Calculated properties

With r2SCAN meta-GGA, we obtain for nickelphosphide (trinickel phosphide) an atomic volume of 10.6 A^3/atom. Experiment gives it a volume of 10.98 Å³/atom (diffraction). Calculations on Mg8NiRh12CuAs12 (Pm-3m) with r2SCAN meta-GGA yield an atomic volume of 15.7 A^3/atom. Calculations on TlCl3 (thallium(III) chloride) (Pnnm) with r²SCAN+rVV10 yield an atomic volume of 26.3 A^3/atom. With r²SCAN+rVV10, we obtain for Tl2CdZnF6 (P2/c) an atomic volume of 15.8 A^3/atom. With r2SCAN meta-GGA, we obtain for AgFeS2 (silver iron sulfide) (Pna21) an atomic volume of 20.9 A^3/atom. As measured, AgFeS2 (I-42d) has a volume of 20.62 Å³/atom (diffraction). With r2SCAN meta-GGA, we obtain for Ti3Ru3AlPb (I4/mmm) (no spin) an atomic volume of 16.1 A^3/atom. Calculations on NdBCTe (Cmce) with r²SCAN+rVV10 yield an atomic volume of 18.7 A^3/atom. With HSE06 hybrid DFT, we obtain for Ag2SeO4 (silver selenate) (Fddd) an atomic volume of 15.3 A^3/atom. Experimentally, it has a volume of 14.60 Å³/atom (diffraction). With r²SCAN+rVV10, we obtain for Rb9Ca5GaBr10F10 (I4) an atomic volume of 25.1 A^3/atom. With DFT (PBEsol), we obtain for NaTi3Ru2IrAlBi (I-4m2) an atomic volume of 17.7 A^3/atom. With r²SCAN+rVV10, we obtain for LiInO2 (lithium indium oxide) (R-3m) an atomic volume of 10.8 A^3/atom. Calculations on LiFeAl4O8 (F-43m) with r²SCAN+U yield an atomic volume of 9.2 A^3/atom. With HSE06 hybrid DFT, we obtain for NaZnAs (P4/nmm) an atomic volume of 20.5 A^3/atom. Calculations on Ga4SbAs3 (I-42m) with r²SCAN+rVV10 yield an atomic volume of 23.9 A^3/atom. Calculations on MgBe3S4 (I-42m) with HSE06 hybrid DFT yield an atomic volume of 16.2 A^3/atom. With r²SCAN+U, we obtain for LaCu2O4 (C2/c) an atomic volume of 12.1 A^3/atom. With r²SCAN+rVV10, we obtain for LiGeO2F (C2/m) an atomic volume of 9.4 A^3/atom. With r²SCAN+rVV10, we obtain for Mg25Sn2As14 (P1) an atomic volume of 23.8 A^3/atom. With r²SCAN+rVV10, we obtain for KLiPt3Zn2Ga3 (P4/nmm) an atomic volume of 17.7 A^3/atom. Calculations on Ba3ScTi2O9 (Cmcm) with r2SCAN meta-GGA yield an atomic volume of 14.0 A^3/atom. With r2SCAN meta-GGA, we obtain for Sc6Fe2Al (Immm) an atomic volume of 20.4 A^3/atom. With r2SCAN meta-GGA, we obtain for Zn2Sc3In5Sn2O18 (P3) an atomic volume of 12.0 A^3/atom. With r²SCAN+rVV10, we obtain for GdO (gadolinium monoxide) (P3m1) an atomic volume of 17.4 A^3/atom. With DFT (PBEsol), we obtain for BaNi2B2 (I4/mmm) an atomic volume of 14.7 A^3/atom. With r2SCAN meta-GGA, we obtain for PdTi5Te10 (Cm) an atomic volume of 28.8 A^3/atom. Calculations on CsYCdS3 (Cmcm) with r²SCAN+rVV10 yield an atomic volume of 28.2 A^3/atom. With r2SCAN meta-GGA, we obtain for Rh2Sb (Pnma) an atomic volume of 16.1 A^3/atom. As measured, it has a volume of 15.89 Å³/atom (diffraction). Calculations on Al2HfO5 (Cmcm) with r²SCAN0 yield an atomic volume of 10.9 A^3/atom. Calculations on Mg12Pt9Zn4 (F-43m) with r2SCAN meta-GGA yield an atomic volume of 16.8 A^3/atom. With r²SCAN+rVV10, we obtain for WReON3H2 (Pm) an atomic volume of 9.2 A^3/atom. With r2SCAN meta-GGA, we obtain for Sr3Nb6Cl2F18 (P-3m1) an atomic volume of 16.4 A^3/atom. Calculations on CdI2-type germanium ditelluride with r²SCAN+rVV10 yield an atomic volume of 28.3 A^3/atom.